Calculated properties

Within HSE, CaScTaAu2 (I-4m2) is found to have a N(E) within ~0.2 eV of EF of 0.785 states/eV per atom. Within vdW-DF-C09, CuAu-ordered Al0.5Ga0.5N is found to have a computed lowest direct bandgap of 2.950 eV. Within AM05, In2AlGaB2P6 (P1) is found to have an electron effective mass of 0.35 m_e. Within HSE, Ag1 Al1 Cu1 (P-6m2) is found to have a ΘD (elastic) of 348.1 K. NaK2I3 (P-3m1) was studied in GGA-PBEsol (remark: without LO-TO splitting), where its top zone-centre optical mode equals 149 cm-1. Ag1 In1 O5 Zn3 (P1) was studied in r²SCAN (remark: without LO-TO splitting), where its top zone-centre optical mode equals 597 cm-1. Within GGA-PBEsol, ordered Cd0.25Hg0.25Zn0.5S (R3m) is found to have an elastic modulus C13 of 47.41 GPa, an elastic modulus C33 of 123.5 GPa, an elastic modulus C44 of 19.69 GPa, a polycrystalline Poisson's ratio ν (Hill average) of 0.349, a speed of sound (longitudinal, polycrystalline) of 4.250 km/s and a transverse sound velocity vt of the polycrystalline aggregate of 2.049 km/s. Fe2 Ge1 Si1 Y1 (I4mm) (+1.5% biaxial strain in the (001) plane, other dimensions held) was studied in GGA-PBEsol, where its magnetic moment per atom equals 0.0 μB per atom. Within r²SCAN, tetragonal YC2 (I4/mmm) (+1% uniaxial strain along [110]) is found to have a cell volume per atom of 14 Å^3/atom. As measured, unstrained YC2 (I4/mmm) has a volume of 13.95 Å³/atom (diffraction). Within PET-OMAD-S (machine-learned potential), Os7 Re1 (P-6m2) is found to have an incompressibility of 376 GPa. Within r²SCAN, ordered Ba0.5Sr0.5TaO3 (P4/mmm) (+1.2% shear strain between [001] and [110]) is found to have a mean nearest-neighbour distance of 2.188 Å, a shortest center-to-vertex distance in the Ba coordination polyhedron of 2.872 Å and a largest Ba–ligand distance in the first coordination shell of 2.922 Å. Al2 Ga4 In1 P7 (R3m) was studied in PET-OMat-S (machine-learned potential), where its incompressibility equals 74 GPa. Within r²SCAN, Cs5K3S2Se2 (Cm) is found to have a cell volume per atom of 44 Å^3/atom. Ag1 Al1 Hg2 Te4 (I-42m) was studied in HSE, where its computed band gap Eg equals 0.9 eV. Ca2 F1 P1 (Pmmn) (+3% biaxial strain in the (001) plane) was studied in GGA-PBEsol, where its lowest optical-branch frequency at the BZ center (negative for an imaginary mode) equals 86.59 cm-1. AgInCl4 (I-4) (at 3 GPa) was studied in LDA, where its lowest optical-branch frequency at the BZ center (negative for an imaginary mode) equals 39.52 cm-1.